crystal & space group & case & measured & method & remark & result \\
\hline
ordered Ga$_{0.25}$Al$_{0.75}$As$_{0.25}$Sb$_{0.75}$ & Amm2 & at a pressure of 1 GPa & - & PBEsol+D3(BJ) & - & mean atomic volume 26.2 Å^3/atom \\
Ra$_{2}$MgF$_{6}$ & I4/mmm & - & - & HSE06 & - & computed E$_{g}$ (direct) 8.542 eV \\
InAl$_{3}$N$_{3}$As & Pm & at a pressure of 4 GPa & - & r2SCAN & - & lowest zone-centre optic mode frequency (negative when imaginary) 83.01 cm-1 \\
ZrNbN$_{2}$ & P4/mmm & - & - & PET-MAD-S 1.6 (machine-learned potential) & doubtful: the cell and its end members may not have kept one structure & alloy formation enthalpy from the Fm$\bar{3}$m parent compounds ZrN and NbN 33.48 meV per atom \\
FeCo$_{2}$Mg$_{4}$ & I4/mmm & at the lattice parameters of FeCo$_{2}$Al$_{4}$ & - & BEEF-vdW & - & near-Fermi-level density of states (DOS, window half-width ≈ 0.2 eV) 0.944 states/eV per atom; degree of spin polarisation around E$_{F}$ -74.54 %; maximum site-projected spin moment 1.819 Bohr magnetons \\
Ti3S3Se2Te & R3 & on the lattice of Hf3S3Se2Te & - & rVV10 & - & lowest zone-centre optic mode frequency (negative when imaginary) 53.88 cm-1 \\
Mo$_{5}$NbRh$_{2}$ & P$\bar{4}$m2 & - & - & HSE06 & - & near-Fermi-level density of states (DOS, window half-width ≈ 0.2 eV) 0.943 states/eV per atom \\
V$_{2}$CuS$_{4}$ & Imm2 & - & - & r2SCAN+D3(BJ)-ATM & - & mean atomic volume 17.9 Å^3/atom \\
CaMgPtGaO$_{6}$ & R3 & - & - & HSE06 & - & elastic tensor component C$_{33}$ 226.9 GPa; elastic tensor component C$_{44}$ 66.85 GPa; highest Γ-point phonon frequency of the simulation cell 740.3 cm-1; alloy formation enthalpy from the R3 parent compounds Mg$_{2}$PtGaO$_{6}$ and Ca$_{2}$PtGaO$_{6}$ 43.65 meV per atom; ν$_{H}$ 0.334; longitudinal sound velocity v$_{l}$ (polycrystalline) 6.460 km s⁻¹ \\
C2INO & P-1 & - & - & rVV10 & - & computed band-gap energy 1.73 eV \\
CsRb$_{3}$TeHI & Imm2 & applied [100]–[010] shear of +1.5% & - & r2SCAN & - & avg. NN distance r$_{NN}$ 3.208 Å; shortest bond length from Te to its first coordination sphere 3.608 Å; maximum first-shell bond length around tellurium 4.017 Å \\
PdNiSn$_{4}$ & P4/mmm & at a pressure of 6 GPa & - & HSEsol & - & computed band-gap energy 0.00 eV \\
BaMgPd$_{2}$In$_{2}$ & P$\bar{3}$m1 & - & - & AM05 & - & mean atomic volume 24.0 Å^3/atom \\
WRu4Al3 & P4/mmm & - & - & HSE06 & - & near-Fermi-level density of states (DOS, window half-width ≈ 0.2 eV) 0.210 states/eV per atom \\
cobalt disilicide & Cmce & - & CoSi2 (Fm-3m): volume = 12.87 Å³/atom (diffraction) & HSE06 & - & mean atomic volume 12.1 Å^3/atom \\
zirconium nitride & P$\bar{6}$2m & - & ZrN (Fm-3m): band gap = 0 eV (a metal, no gap) & PBEsol & - & computed band-gap energy 0.00 eV \\
VMn$_{3}$Sn$_{2}$C$_{2}$ & P3m1 & at the lattice parameters of VMn$_{3}$Ga$_{2}$C$_{2}$ & - & HSE06 & - & net magnetic moment μ 1.07 μB/atom \\
TiTaMoIr & F$\bar{4}$3m & - & - & PET-OMat-S (machine-learned potential) & - & shear modulus (VRH average) 106.9 GPa; Young's modulus (Voigt–Reuss–Hill average) 276.9 GPa; elastic tensor component C$_{11}$ 400.9 GPa; elastic tensor component C$_{12}$ 137.4 GPa; elastic tensor component C$_{44}$ 92.89 GPa; ν$_{H}$ 0.295 \\
ordered Hg$_{0.2}$Zn$_{0.8}$S$_{0.2}$Se$_{0.8}$ & R3m & - & - & Stillinger-Weber (force field) & - & mean atomic volume 23.2 Å^3/atom \\
CuLu$_{3}$Sb$_{2}$Te$_{2}$ & P$\bar{4}$m2 & - & - & HISS & - & electron effective mass 0.89 m_0 \\
B20 manganese monosilicide & P2$_{1}$3 & biaxially strained by +0.75% in the (001) plane & unstrained MnSi (P213): volume = 11.82 Å³/atom (diffraction) & r2SCAN & - & mean atomic volume 12.0 Å^3/atom \\
MgHfPdIn & F$\bar{4}$3m & - & - & HSE06 & without LO-TO splitting & highest phonon wavenumber at q = 0 (without LO–TO splitting) 238 cm-1 \\
Ag2Se & P-3m1 & - & - & r2SCAN & without LO-TO splitting & highest phonon wavenumber at q = 0 (without LO–TO splitting) 108 cm-1 \\
NiPtGe & F$\bar{4}$3m & - & - & r2SCAN & - & formation enthalpy -0.31 eV per atom \\
TiPtSi & F$\bar{4}$3m & at a pressure of 2 GPa & - & HSE06 & - & computed E$_{g}$ (direct) 2.662 eV \\
ordered CuGaSe$_{1.5}$Te$_{0.5}$ & C2 & applied [100]–[010] shear of +2.4% & - & PBEsol & - & energy relative to the unstrained structure 1.639 meV per atom; shear stress component 0.963 GPa \\
scandium(III) telluride & C2/c & at a pressure of 4 GPa & - & r2SCAN & without LO-TO splitting & highest phonon wavenumber at q = 0 (without LO–TO splitting) 273 cm-1 \\
Hf$_{3}$Mo$_{2}$Pd & P4/mmm & - & - & revTPSS & - & near-Fermi-level density of states (DOS, window half-width ≈ 0.2 eV) 0.955 states/eV per atom \\
MgNiO$_{2}$ & Pmmm & uniaxial [001] strain of -3% & - & HSE06 & - & computed band-gap energy 4.66 eV \\
chromium diarsenide & C2/m & uniaxial [001] strain of +4.5% & - & AM05 & - & near-Fermi-level density of states (DOS, window half-width ≈ 0.2 eV) 0.364 states/eV per atom; energy relative to the unstrained structure 20.86 meV per atom; uniaxial normal stress (compression negative) 10.01 GPa \\
hafnium germanate & Cmmm & biaxially strained by +3% in the (001) plane & - & DD-r2SCANH & - & computed band-gap energy 4.05 eV \\
Ti$_{4}$ZrN$_{4}$ & I4/m & - & - & GFN1-xTB (tight binding) & - & lowest zone-centre optic mode frequency (negative when imaginary) 197.6 cm-1 \\